DFT results

HfPPd (P-62m), constrained to the HfPdAs lattice; HSE; calculated bandgap 0.0 eV
CuIr2Zr3 (Cmmm); r²SCAN; calculated bandgap 0.0 eV
1T-PtS2, sheared by +6.75% between the [11-20] and [0001] axes; LDA; calculated bandgap 0.4 eV; vs experiment: unstrained PtS2 (P-3m1): band gap 0.95 eV
Ba4Ge3O12Sn (P1), +2% equibiaxial strain in (001), other strain components zero; HSE; calculated bandgap 4.6 eV
L12 Ni3Si, -2% equibiaxial strain in (110); MS-PBEl; calculated bandgap 0.0 eV; vs experiment: unstrained Ni3Si (Pm-3m): band gap 0 eV (metallic, no gap)
Ag2HfRb2Te4 (C2/m), +1% equibiaxial strain in (001); HSE; calculated bandgap 0.5 eV
BrF2I3Li2 (I4mm); HSE; calculated bandgap 0.7 eV
stannite-type CuInMn2Se4, uniaxial strain ∥ [110]: +1%, transverse dimensions constant; HSE; calculated bandgap 1.9 eV
Cl4H2Si2 (P2_1/c); r²SCAN; calculated bandgap 5.0 eV
FeTa2W (P4/mmm), alternating spin-up and spin-down (110) planes; HSE; calculated bandgap 0.0 eV
Ba2S3Zn (Pnma), +0.8% equibiaxial strain in (001); HSE; calculated bandgap 2.9 eV; vs experiment: unstrained Ba2S3Zn (Pnma): band gap 3.18 eV (powder, optical absorption spectrum)
IrMnRuTi (P4_2/mmc); optB86b-vdW; calculated bandgap 0.0 eV
Al2MgO4 (R3m), -1.2% [11-20] uniaxial strain; LAK; calculated bandgap 5.9 eV
ordered Sr2Zn0.5Cd0.5 (P4/nmm); r²SCAN; calculated bandgap 0.0 eV
Au4Pb (I4/m); HSE (remark: doubtful: it relaxed to a cell whose proportions differ from the given one's by over 8%); calculated bandgap 0.0 eV
BaLi2O4Si (I-42m), +2% equibiaxial strain in (100); GW (G0W0@HSE06); calculated bandgap 7.3 eV
K2N6TaZr (Fm-3m); GGA-PBEsol; calculated bandgap 0.0 eV
La2CoPtC (P4/mmm), on the lattice of La2CoAuC; HSE; calculated bandgap 0.0 eV
LaInHgTe3 (Cmcm); r2SCANh; calculated bandgap 1.1 eV
MgSeSnTe (P6_3mc); HSE; calculated bandgap 1.2 eV
Ni2Si3W (Pmc2_1); HSE; calculated bandgap 0.0 eV
Hf4In5Pt2 (P2/m), -1.5% equibiaxial strain in (001); r²SCAN; calculated bandgap 0.0 eV
W3Si5C8 (P3m1); MGGAC; calculated bandgap 0.0 eV
Al3Fe4Mn (P4/mmm), -2% [001] uniaxial strain; HISS (remark: doubtful: it relaxed to a cell whose proportions differ from the given one's by over 8%); calculated bandgap 0.0 eV